DFT results

At the GGA-PBE level, face-centered cubic Ni shows an electronic DOS in a window of about ±0.2 eV centered on the Fermi energy of 1.699 states/eV per atom, an average Fermi velocity of 2.813 10⁵ m/s, a spin polarization near E_F of -79.57 % and a maximum atom-resolved spin moment of 0.674 μ_B. Experimentally, it has an ordered moment of 0.6 μB (for Ni, reduced to saturation at 0 K).

At the GGA-PBE level, tetragonal ordered Zr0.5Ti0.5N (P4/mmm, tetragonal) (-1.5% uniaxial strain along [001], other dimensions held) shows an electronic DOS in a window of about ±0.2 eV centered on the Fermi energy of 0.396 states/eV per atom and an average Fermi velocity of 7.653 10⁵ m/s.

According to optB86b-vdW, a 2D slab of MnFeP2Se6 has an electronic DOS in a window of about ±0.2 eV centered on the Fermi energy of 0.720 states/eV per atom, a spin polarization near E_F of 3.95 % and a maximum atom-resolved spin moment of 3.842 μ_B.

At the PBE+D3(BJ) level, trigonal ordered In0.75Ga0.25Te (P3m1, trigonal) (on the lattice of In3GaSe4) shows an electronic DOS in a window of about ±0.2 eV centered on the Fermi energy of 0.047 states/eV per atom.

According to GGA-PBEsol, RuCo3Si4 (R3) (+3% biaxial strain in the (0001) plane) has an electronic DOS in a window of about ±0.2 eV centered on the Fermi energy of 0.756 states/eV per atom and a maximum atom-resolved spin moment of 0.002 μ_B.

At the GGA-PBE level, cubic SrCoO3 (-1.6% biaxial strain in the (001) plane) shows an electronic DOS in a window of about ±0.2 eV centered on the Fermi energy of 0.673 states/eV per atom, a spin polarization near E_F of -74.40 %, a maximum atom-resolved spin moment of 1.830 μ_B, a strain energy E_s of 2.717 meV per atom and a ⟨σ_∥⟩ (tension positive) of -2.805 GPa. Measurements on SrCoO3 (cubic perovskite, Pm-3m) find an ordered moment of 2.5 μB (single crystal, for Co, high-pressure synthesis).

At the GGA-PBEsol level, TaSbS5 (I4mm) shows an electronic DOS in a window of about ±0.2 eV centered on the Fermi energy of 0.429 states/eV per atom.

According to GGA-PBEsol, tetragonal Ag2PdPbO4 (I-4m2, tetragonal) (on the lattice of Ag2PdSnO4) has an electronic DOS in a window of about ±0.2 eV centered on the Fermi energy of 0.420 states/eV per atom.

At the GGA-PBEsol level, cubic ZrCo2 (Fd-3m, cubic) (+0.5% biaxial strain in the (001) plane) shows an electronic DOS in a window of about ±0.2 eV centered on the Fermi energy of 1.254 states/eV per atom, a strain energy E_s of 0.598 meV per atom and a ⟨σ_∥⟩ (tension positive) of 1.577 GPa.

At the GGA-PBE level, B2 CoAl (+1.5% uniaxial strain along [001]) shows an electronic DOS in a window of about ±0.2 eV centered on the Fermi energy of 0.412 states/eV per atom.

At the GGA-PBE level, TiSi (Cmmm) (-2.4% uniaxial strain along [001], other dimensions held) shows an electronic DOS in a window of about ±0.2 eV centered on the Fermi energy of 0.600 states/eV per atom and a uniaxial tensile stress (negative in compression) of -6.516 GPa.

At the PBEsol+SOC level, LaTi2S4I (P4/mmm) (on the lattice of YTi2S4I) shows an electronic DOS in a window of about ±0.2 eV centered on the Fermi energy of 0.485 states/eV per atom.

At the WC level, tetragonal SrAuSi3 (I4mm, tetragonal) shows an electronic DOS in a window of about ±0.2 eV centered on the Fermi energy of 0.256 states/eV per atom.

At the r²SCAN level, C16 Zr2Ni (-1.5% biaxial strain in the (100) plane) shows an electronic DOS in a window of about ±0.2 eV centered on the Fermi energy of 0.945 states/eV per atom, a strain energy E_s of 2.994 meV per atom and a ⟨σ_∥⟩ (tension positive) of -1.700 GPa.

At the PBE+SOC level, rock-salt YSb (Fm-3m) (at 2 GPa) shows an electronic DOS in a window of about ±0.2 eV centered on the Fermi energy of 0.150 states/eV per atom and an average Fermi velocity of 7.665 10⁵ m/s.

At the vdW-DF-cx level, orthorhombic ordered W0.5Mo0.5N (Pmm2, orthorhombic) (-0.75% uniaxial strain along [100]) shows an electronic DOS in a window of about ±0.2 eV centered on the Fermi energy of 0.517 states/eV per atom, an average Fermi velocity of 5.549 10⁵ m/s, a strain energy E_s of 0.989 meV per atom and a uniaxial tensile stress (negative in compression) of -4.289 GPa.